Crystal & Symmetry & System & experimental value & Functional & Remark & Result \\
\hline
B$_{5}$NPSb$_{3}$ & Cm, no. 8 & - & - & SCAN & - & density of electronic states g(E) within roughly 0.2 eV on either side of the Fermi level 0.035 states/eV per atom \\
Sn$_{3}$As$_{2}$Se$_{6}$ & P$\bar{3}$, no. 147 & - & - & LDA & doubtful: it includes the strain energy of another functional's geometry & formation energy -0.2 eV/atom \\
In$_{3}$VO$_{7}$ & R3m, no. 160 & - & - & HSE06 & - & calculated band gap 4.3 eV \\
Ni3P & I-4 & +2.4% uniaxial strain along [001] & - & PBEsol & - & density of electronic states g(E) within roughly 0.4 eV on either side of the Fermi level 0.644 states/eV per atom; strain energy per atom 2.770 meV atom⁻¹; longitudinal stress in uniaxial tension (+) or compression (−) 3.591 GPa \\
C2N4O4Se3 & C2/c & - & - & PBEsol+D3 & - & calculated lowest direct bandgap 1.362 eV \\
stannite Cu$_{2}$CdSnS$_{4}$ & - & uniaxial strain ∥ [100]: +1% & unstrained Cu2CdSnS4 (stannite, I-42m): a = 5.586, c = 10.834 Å (300 K); unstrained Cu2CdSnS4 (tetragonal, I-42m): density = 4.77 g/cm³ (X-ray density) & HSE06 & - & length of lattice vector c 10.87 angstrom; mass density 4.682 g/cm³; avg. NN distance r$_{NN}$ 2.379 angstrom; shortest Cu nearest-neighbour distance 2.344 angstrom; longest Cu–neighbour distance in the first coordination sphere 2.345 angstrom; ⟨ε$_{⊥}$⟩ -0.402 % \\
CO2 & Pbcn & at 3 GPa & CO2 (Pa-3) at ambient pressure: volume = 14.82 Å³/atom (150 K, diffraction) & vdW-DF3-opt2 & - & volume per atom 12 Å³ per atom \\
MoAg & R$\bar{3}$m, no. 166 & - & - & LDA & - & density of electronic states g(E) within roughly 0.2 eV on either side of the Fermi level 0.727 states/eV per atom; mean carrier speed at the Fermi energy 6.042 10⁵ m/s \\
ordered PbSe$_{0.6}$Te$_{0.4}$ & R$\bar{3}$m, no. 166 & - & - & PBEsol & - & formation energy -0.5 eV/atom \\
WAs$_{2}$ & C2/m, no. 12 & (100) biaxial strain, ε = +2.4% & - & r2SCAN & - & reflectance R at λ = 589 nm 46.83 %; refractive index n (λ = 589 nm) 4.423; optical extinction coefficient at a wavelength of 589 nm 1.966; refractive index n (λ = 193 nm) 1.829; optical extinction coefficient at a wavelength of 193 nm 3.065 \\
LuCo$_{2}$In & Pmma, no. 51 & - & - & PBEsol+DMFT & - & largest lasting magnetic moment of any d shell in the paramagnetic regime 0.910 μ_B; largest instantaneous d-electron local moment 1.620 μ_B; quasiparticle mass enhancement 2.422 \\
Mg$_{2}$Zr$_{4}$CN & P$\bar{3}$m1, no. 164 & - & - & r2SCAN & - & formation energy -0.8 eV/atom \\
C10H10F6IN2P & C2/m & - & - & LDA & doubtful & effective mass of electrons 2.46 m_0 \\
IrCu3Al4 & Cmmm & - & - & r2SCAN & - & calculated band gap 0.0 eV \\
Mn$_{7}$Co & R$\bar{3}$m, no. 166 & - & - & SevenNet-0 (machine-learned potential) & - & minimum optical phonon frequency ω$_{min}$ at the Γ point (imaginary modes negative) 57.54 cm⁻¹ \\
LiCuGeSe3 & P1 & - & - & Hartree-Fock & - & calculated band gap 8.0 eV \\